DFT results

Q: What does DFT-LDA give for YTiNbO6 [P2_1/c, #14]?
A: The theoretical least direct gap is 3.24 eV.

In experiments on Cs3Sb (Fm-3m), the density is 4.4 g/cm³ (cubic). In experiments on Cs3Sb (alloy, Fd-3m), the band gap is 1.6 eV (300 K).
Q: What does HSE06 hybrid DFT give for cubic Cs3Sb?
A: The theoretical least direct gap is 1.67 eV, the density is 4.36 g/cm³ and the energy above competing phases is 22 meV/atom.

Task: estimate the r2SCAN+rVV10 result for BaPb3S4 [R3m, #160].
Answer: theoretical least direct gap 1.08 eV

Q: What does HSE06 hybrid DFT give for NaZr2N3 [P-3m1, #164]?
A: The theoretical least direct gap is 3.44 eV.

Q: What does HSE06 hybrid DFT give for BaSr2UN4 [Fmm2, #42]?
A: The theoretical least direct gap is 2.37 eV.

Q: What does r2SCAN+rVV10 give for Cs2AuN3 [P4/mmm]?
A: The theoretical least direct gap is 2.74 eV.

Task: estimate the HSE06 hybrid DFT result for Ag3In3Te4I4 [P-4].
Answer: theoretical least direct gap 1.71 eV

Q: What does r2SCAN+rVV10 give for Cd2SnSe4 [P-42m, #111]?
A: The theoretical least direct gap is 1.16 eV.

Task: estimate the HSE06 hybrid DFT result for Tl2BiBr5 [Pnma, #62].
Answer: theoretical least direct gap 2.90 eV and theoretical band gap with spin-orbit coupling 2.05 eV

Task: estimate the HSE06 hybrid DFT result for KPaO3 [Pm-3m, #221].
Answer: theoretical least direct gap 5.36 eV and theoretical band gap with spin-orbit coupling 4.29 eV

Task: estimate the HSE06 hybrid DFT result for Au3NbSe4 [P-43m, #215].
Answer: theoretical least direct gap 1.88 eV

Q: What does HSE06 hybrid DFT give for ordered BiI0.5Cl0.5 [C2/m, #12]?
A: The theoretical least direct gap is 1.00 eV.